When hexagonal close-packed Ti (+0.5% biaxial strain in the (10-10) plane) is calculated with optB86b-vdW, the computed VBM–CBM gap is 0.00 eV. Measurements on unstrained Ti (P63/mmc) find a band gap of 0 eV (a metal, no gap). When tetragonal Pb4PdPt (No. 123) is calculated with HISS, the computed VBM–CBM gap is 0.00 eV. When trigonal Zn2AuY3 (No. 164) is calculated with LDA, the computed VBM–CBM gap is 0.00 eV. When tetragonal CdNaCsSe2 (No. 119) is calculated with r2SCAN-L, the computed VBM–CBM gap is 1.66 eV. When hexagonal BiBeLi (No. 186) is calculated with PBE0, the computed VBM–CBM gap is 1.67 eV. When tetragonal ordered K0.5Na0.5ZnP (No. 99) is calculated with RS-DDH, the computed VBM–CBM gap is 1.60 eV. We ran HISS on orthorhombic Sn8AgNi (No. 21) and found that its computed VBM–CBM gap is 0.00 eV. When Al4SiC4 (P63mc) (+2% uniaxial strain along [1-100]) is calculated with HSE06, the computed VBM–CBM gap is 1.77 eV. When unstrained Al4SiC4 (hexagonal wurtzite-type Al4SiC4, P63mc) is measured, the band gap is 2.5 eV (phase modulated spectroscopic ellipsometry). We ran GW (G₀W₀@PBEsol) on FeSi (Pm-3m) (at 6 GPa) and found that its computed VBM–CBM gap is 0.00 eV. When FeSi (B20 cubic chiral, P213) at ambient pressure is measured, the band gap is 0.06 eV (single crystal, electrical resistivity). When rhombohedral ordered Mg0.2Hg0.8Se0.6Te0.4 (No. 160) (on the lattice of MgCd4Se3Te2) is calculated with PBEsol, the computed VBM–CBM gap is 0.00 eV. We ran HSE06 on rhombohedral SnAs2Se4 (No. 166) and found that its computed VBM–CBM gap is 0.59 eV. We ran HSE06 on hexagonal CdHOBr (No. 186) and found that its computed VBM–CBM gap is 2.84 eV. We ran HSE06 on trigonal NaRbTeCl6 (No. 149) and found that its computed VBM–CBM gap is 3.95 eV. We ran r2SCAN on monoclinic PdCu5Ir4 (No. 10) and found that its computed VBM–CBM gap is 0.00 eV. When monoclinic KGeTaO5 (No. 15) is calculated with HSE06, the computed VBM–CBM gap is 4.99 eV. We ran HSE06 on CaLaSe2 (P4/mmm) and found that its computed VBM–CBM gap is 0.00 eV. When rhombohedral FeKF6 (No. 166) is calculated with B3LYP, the computed VBM–CBM gap is 3.93 eV. We ran HISS on orthorhombic SeO2 (No. 19) and found that its computed VBM–CBM gap is 5.47 eV. We ran optB88-vdW on tetragonal Ru3Sc2Hf (No. 123) and found that its computed VBM–CBM gap is 0.00 eV. When tetragonal Bi2Ba4O (No. 107) is calculated with r2SCAN, the computed VBM–CBM gap is 0.92 eV. We ran r2SCANh on orthorhombic ordered In0.6Al0.4P0.6As0.4 (No. 44) (+1% biaxial strain in the (001) plane) and found that its computed VBM–CBM gap is 1.73 eV. We ran HSE06 on monoclinic ordered Ga0.25Al0.75As0.5P0.25Sb0.25 (No. 6) (-1% biaxial strain in the (001) plane) and found that its computed VBM–CBM gap is 0.93 eV. We ran GW (G₀W₀@r2SCAN) on rhombohedral ordered Mg0.4Zn0.6S0.8Te0.2 (No. 160) (-1.5% biaxial strain in the (0001) plane) and found that its computed VBM–CBM gap is 1.59 eV. When rhombohedral BiKSTe (No. 160) is calculated with GW (G₀W₀@r2SCAN), the computed VBM–CBM gap is 2.25 eV.